Simulation summary

DFT-HSE06 gives (H₃O)PbI₃ in Ama2, #40 a calculated least direct gap of 3.10 eV.
DFT-HSE06 predicts that KTlCl₂ in P4/mmm, #123 has a calculated least direct gap of 4.59 eV.
DFT-HSE06 predicts that RbBi(IO₃)₄ in Cc, #9 has a calculated least direct gap of 4.46 eV.
DFT-HSE06 gives H₂Si₂O in Pmmn, #59 a calculated least direct gap of 1.54 eV.
DFT-HSE06 predicts that K₂TiOF₄ in P4mm, #99 has a calculated least direct gap of 5.62 eV.
DFT-r2SCAN gives mercury(I) tungstate in C2/c, #15 a calculated least direct gap of 3.00 eV.
DFT (LDA) predicts that diberyllium carbide in Fm3̄m, #225 has a calculated least direct gap of 4.11 eV.
DFT-HSE06 predicts that KNaSn₂Br₆ in R3, #146 has a calculated least direct gap of 2.80 eV.
In experiments on NiWO4 (P2/c), the smallest direct gap is 3.0 eV (nanostructure, UV-Vis-NIR absorbance). DFT-HSE06 gives NiWO4 in P2/c a calculated least direct gap of 3.92 eV.
r²SCAN+D4 gives GeAsSe in C2/m, #12 a calculated least direct gap of 1.05 eV.
HSE06+D3 predicts that Ag₂Ga₂TeSe₃ in C2, #5 has a calculated least direct gap of 1.46 eV, a density of 5.93 g/cm³ and an energy above competing phases of 18 meV/atom.
DFT-HSE06 gives gold(III) oxide chloride in P2₁/c, #14 a calculated least direct gap of 1.67 eV.
DFT-HSE06 predicts that NaMgSeCl in Pmc21 has a calculated least direct gap of 3.71 eV.
r²SCANh gives K₂ThAs₂O₆ in R3̄m, #166 a calculated least direct gap of 5.02 eV, a calculated band gap with spin-orbit coupling of 5.00 eV and a density of 4.87 g/cm³.
DFT-HSE06 predicts that aluminium triiodide in P2₁/c, #14 has a calculated least direct gap of 4.07 eV.
DFT-HSE06 predicts that rubidium disilicate in C2/c, #15 has a calculated least direct gap of 5.93 eV.